palmierite-type Ba3Nb2O8 (R-3m) | HISS | calculated widest gap near the Fermi level: 6.965 eV | calculated gap between filled and empty levels: 6.965 eV
rhombohedral Ti4Zr3N7 (R-3m) | DFT (PBEsol) | bulk modulus: 280 GPa
trigonal Ni3Ti2Si4 (P-3m1), (11-20) surface plane, 5.7 Å film | HSE12s | density of states within about 0.2 eV of the Fermi level: 0.366 states/eV per atom
orthorhombic ordered GaSe0.75S0.25 (Pmc21), ultrathin sheet, 1 layer | HISS+SOC (remark: doubtful) | ionization energy: 6.74 eV
orthorhombic Ga2AgRhLa (Cmme), Cu(Ag), 1 in 6 | HSE12 | density of states within about 0.4 eV of the Fermi level: 0.387 states/eV per atom
trigonal MoWV2Te8 (P3m1), Cr(Mo), 1 in 4 | TM (remark: doubtful: the moment doesn't fit the electron count, so bands are partly filled on this k-mesh) | net spin moment of the cell: 7.608 μB | largest spin moment on one atom: 1.676 μB
Sr3NBi (Pm-3m), P substituting for N, 1 in 7 | GW (G0W0@r²SCAN) | calculated widest gap near the Fermi level: 0.535 eV | calculated gap between filled and empty levels: 0.535 eV; vs lab value: undoped Sr3NBi (Pm-3m): band gap 0.89 eV (powder, diffuse reflectance)
hexagonal GaAu (P63/mmc) | HSE06 hybrid DFT (remark: doubtful: it includes the strain energy of another functional's geometry) | formation energy: -0.19 eV/atom
tetragonal GaInZnRh4Ti (I-4m2) | PET-MAD-S 1.6 (machine-learned potential) | shear modulus (Hill average): 57.54 GPa | Young's modulus (Hill average): 155.7 GPa | highest zone-centre vibration of the computed cell: 274.0 cm⁻¹ | energy of mixing from TiRh4Zn2Ga and TiRh4In2Ga in the P4/mmm structure: 3.521 meV/atom | Poisson's ratio (Hill average): 0.353 | longitudinal speed of sound in a polycrystal: 4.995 km/s
hexagonal CuAuCa2P2 (P-6m2), neutral Au(Ca), 24-atom cell | r2SCAN meta-GGA (remark: doubtful: the average over energy may be far from the value at the Fermi level itself, and can even change the other way) | density of states within about 0.4 eV of the Fermi level: 0.110 states/eV per atom
cubic Nb3Ti (Fm-3m), neutral V(Nb) (next to 4 Nb and 4 Ti), 32-atom cell | r2SCAN meta-GGA | mean outward shift of the defect site's first shell of neighbours: -0.166 Å | largest shift of a host atom: 0.242 Å
MgCrO3 (R-3) | MACE-MPA-0 (machine-learned potential) (remark: without LO-TO splitting) | highest zone-center phonon frequency: 595 cm-1
wurtzite-derived Mg2SbN3, (1 1 0) surface plane, 10.2 Å film | DFT (PBEsol) | surface energy: 1.68 J/m2
orthorhombic Ag2GeS3 (Imm2), (0 1 0) surface plane, 11.6 Å film | HSE06 hybrid DFT | calculated smallest direct gap: 1.185 eV; vs lab value: bulk Ag2GeS3 (Cmc21): smallest direct gap 2.13 eV (powder, UV-vis diffuse reflectance)
monoclinic NiPdGe2 (P21/m), Ga(Ge) (8-fold site), 6.25% Ga | r2SCAN meta-GGA | lattice constant a: 5.567 Å | lattice constant b: 3.487 Å | lattice constant c: 6.065 Å | mean distance from the doped site to its 8 nearest neighbours: 2.598 Å | change in volume per atom: -0.208 %
Ta3Nb4Fe (P4/mmm), neutral Fe vacancy, 32-atom cell | PBEsol+DMFT | largest lasting moment of a d shell in the paramagnet: 0.798 μB | largest instantaneous moment of a d shell: 1.997 μB
tetragonal Al4CoSc2Ge2 (I4/mmm), In(Ge), 1 in 8 | PET-OMat-S (machine-learned potential) | substitution energy: 1.00 eV
ReMoTaSe6, Br(Se) (next to 1 Mo and 2 Re) in a sheet, 1 in 18 | PBEsol+SOC | net spin moment of the cell: 0.948 μB | largest spin moment on one atom: 0.331 μB | largest orbital moment on one atom, in size: 0.006 μB
parkerite-type Bi2Rh3Se2, P(Se), 25% P | rMGGAC | density of states within about 0.4 eV of the Fermi level: 0.469 states/eV per atom
cubic Rh2Mg (Fd-3m), Ba(Mg), 1 in 8 | r2SCAN meta-GGA | lattice constant a: 7.334 Å | mean distance from the doped site to its 16 nearest neighbours: 3.194 Å | change in volume per atom: 4.079 %
tetragonal ZnBaSe2 (P42/m), (1 0 1) surface plane, 8.5 Å film | EV93 | electron affinity: 2.74 eV
tetragonal Mo5W4 (I4/mmm) | DFT (PBEsol) | density of states within about 0.4 eV of the Fermi level: 0.575 states/eV per atom | shear modulus (Hill average): 140.0 GPa | Young's modulus (Hill average): 363.5 GPa | elastic constant C11: 519.3 GPa | elastic constant C12: 184.4 GPa | elastic constant C13: 195.0 GPa
monoclinic RbFr5H2Cl4 (Cm), close pair | r²SCANh | calculated widest gap near the Fermi level: 3.663 eV | calculated gap between filled and empty levels: 3.663 eV
tetragonal Ir4FeRu4 (I4/mmm), (1 0 0) surface plane, 8.0 Å film | r²SCAN+rVV10 (remark: doubtful: it includes the strain energy of another functional's geometry) | surface energy: 3.52 J/m2
HfRh3In2 (Cmmm) | MACE-MPA-0 (machine-learned potential) (remark: doubtful: it relaxed to a cell whose proportions differ from the given one's by over 8%) | volume: 17.0 Å³/atom
orthorhombic RhNb (Pmma), Cd(Rh) (site 2 of 2), 16.7% Cd | DFT-LDA | density of states within about 0.4 eV of the Fermi level: 0.814 states/eV per atom
Sr2CuNi3Sb4 (P-4m2) | HSE06 hybrid DFT | density of states within about 0.4 eV of the Fermi level: 0.389 states/eV per atom
tetragonal Zn5La4Ca (P4/mmm) | r²SCAN+SOC | calculated band gap: 0.00 eV
Y2NiZn7 (P-4m2), neutral Ni-on-Zn antisite (site 1 of 5), 30-atom cell | DFT (PBEsol) | density of states within about 0.4 eV of the Fermi level: 0.600 states/eV per atom
trigonal AlCu4 (P-3m1), (10-10) surface plane, 9.1 Å film | EAM (force field) | surface energy: 1.23 J/m2
BaMg2P2O8 (P-3), (10-11) surface, 12.0 Å film | DFT (PBEsol) | electron affinity: 2.03 eV
monoclinic Al3PAs2 (C2), (1 0 0) surface plane, 17.8 Å film | HSE06 hybrid DFT | calculated smallest direct gap: 1.630 eV